Computed values

PBE predicts that hexagonal ZrTaN2 [P-6m2] (uniaxial [11-20] strain of -1.5%) has a lowest optical phonon at the zone centre (negative if imaginary) of 134.2 cm⁻¹.
PBE+U gives a 2D sheet of FeCrO4 (in-plane uniaxial ε = +1.5%, ⊥ shortest lattice translation) a calculated band gap of 0.0 eV.
LDA gives orthorhombic Pb2SnS2Se [Imm2] (uniaxial [100] strain of -2%) an energy relative to the unstrained cell of 2.238 meV/atom and a uniaxial stress, positive in tension of -1.433 GPa.
SevenNet-l3i5 (machine-learned potential) gives Cu2InGaO4 [P-3m1] a shear modulus (Hill average) of 43.36 GPa, a Young's modulus (Hill average) of 117.9 GPa, an elastic constant C11 of 176.1 GPa, an elastic constant C12 of 89.28 GPa, an elastic constant C13 of 106.0 GPa and an elastic constant C33 of 396.4 GPa.
MACE-MPA-0+D3(BJ) (machine-learned potential) predicts that rhombohedral MgScAlO4 [R3m] has an energy of formation of -3.0 eV per atom.
PBE predicts that tetragonal HfTaC2 [P4/mmm] has a volume of 12 Å³ per atom.
revPBE+D3 gives trigonal MgCd2SeTe2 [P3m1] a lowest optical phonon at the zone centre (negative if imaginary) of 17.54 cm⁻¹.
SevenNet-l3i5 (machine-learned potential) predicts that rhombohedral La2PbSnO6 [R-3] has an energy of formation of -2.4 eV per atom.
GW (G₀W₀@PBE) predicts that hexagonal GeC [P63mc] (in the unit cell of SiC) has a calculated smallest direct gap of 4.859 eV.
HSE06@PBE gives tetragonal ordered Cd0.5Zn0.5S [P-4m2] a calculated band gap of 2.3 eV.
PBE gives CsGaS2-mC16 [C2/c] (-0.5% uniaxial strain along [010]) a lattice constant a of 7.752 Å, a lattice constant b of 12.33 Å, a lattice constant c of 6.009 Å, a density of 3.349 g/cm³, a mean distance to the nearest neighbour of 2.671 Å and a shortest distance from S to its first shell of neighbours of 2.325 Å. Experimentally, CsGaS2 (C2/c) has a = 7.432, b = 12.22, c = 5.911 Å (powder, X-ray diffraction, on the paper's own axes).
LDA gives rhombohedral Sc2PbSnO6 [R-3] a calculated band gap of 3.1 eV.
PBE predicts that tetragonal YPt2Ga2 [I4/mmm] (biaxially strained by -3% in the (110) plane) has a volume of 19 Å³ per atom.
rev-vdW-DF2 gives orthorhombic Pb2AsTaO6 [Pmm2] an energy of formation of -1.9 eV per atom.
WC gives trigonal PbSi3C2Ge2 [P3m1] a density of states within about 0.2 eV of the Fermi level of 0.174 states/eV per atom.
PBEsol gives orthorhombic SiO2 [Ima2] (biaxially strained by +0.8% in the (001) plane) a mean electron mass of 0.61 electron masses. Experiment gives SiO2 (amorphous) an electron mass of 0.5 m_e (film, tunnelling effective mass, thermally grown thin oxide, Fowler-Nordheim tunnelling).
PET-OMat-S (machine-learned potential) predicts that CoAuAs2S2 [P21] has a volume of 17 Å³ per atom.
PBE gives tetragonal Ag4Cd2CS2 [P4/mmm] (1.5 GPa) a volume of 18 Å³ per atom.
PBE+U predicts that cubic Mn3Bi4O6F6 [I-43m] has a largest spin moment on one atom of 4.640 μB.
MACE-MPA-0 (machine-learned potential) gives MgCdPb2O4 [Pm] a shear modulus (Hill average) of 8.81 GPa, a Young's modulus (Hill average) of 23.90 GPa, a Poisson's ratio (Hill average) of 0.357, a longitudinal speed of sound in a polycrystal of 2.477 km/s, a transverse speed of sound in a polycrystal of 1.168 km/s and an elastic Debye temperature of 144.7 K.
PBEsol gives tetragonal LaYAl2O6 [P4/mmm] a shear modulus (Hill average) of 142.0 GPa, a Young's modulus (Hill average) of 348.3 GPa, an elastic constant C11 of 377.4 GPa, an elastic constant C12 of 133.8 GPa and an elastic constant C13 of 126.2 GPa.
PW91 predicts that SiIn [I-4m2] (at 1 GPa) has a density of states within about 0.2 eV of the Fermi level of 0.514 states/eV per atom and a mean Fermi velocity of 10.02 10⁵ m/s.
PBE+D3(BJ) predicts that a 2D sheet of Bi2Te3 has a mean electron mass of 0.09 electron masses.
MACE-MPA-0 (machine-learned potential) predicts that orthorhombic GePN3 [Amm2] has an energy of formation of -0.2 eV per atom.